hexagonal Rb3Sb, (0001)-oriented surface, d_slab = 22.3 Å by HSE06@PBE -> electron affinity (EA) 1.76 eV [lab value: Rb3Sb (cubic): electron affinity = 1.2 eV (p-type)]
γ-InSe [R3m], sheet, 1 layer by LDA -> electron affinity (EA) 4.50 eV [lab value: InSe (layered, R3m): electron affinity = 4.45 eV (few layers)]
Ga2AlSb3 (gallium aluminum antimonide) [I-4m2], (100)-oriented surface, d_slab = 4.4 Å by PBE+D4 -> electron affinity (EA) 3.94 eV
quartz (SiO2) [P3_121], (0001)-oriented surface, d_slab = 12.7 Å by LAK -> electron affinity (EA) 4.50 eV [lab value: SiO2 (amorphous): electron affinity = 0.9 eV (300 K, approximate)]
GeS, tellurium dopant on a sulfur site (Te(S)) in a sheet, 1 out of 16 by HSE06 -> electron affinity (EA) 3.01 eV
Ga3PAsSb [Imm2], (010)-oriented surface, d_slab = 8.1 Å by HSE06 -> electron affinity (EA) 3.75 eV
Sn2SSe3 [P-3m1], sheet, 2 layers by HSE06 -> electron affinity (EA) 5.19 eV
Bi3SbTe6 [Cm], sheet, 2 layers thick by PBE+D3(BJ) (remark: doubtful) -> electron affinity (EA) 4.41 eV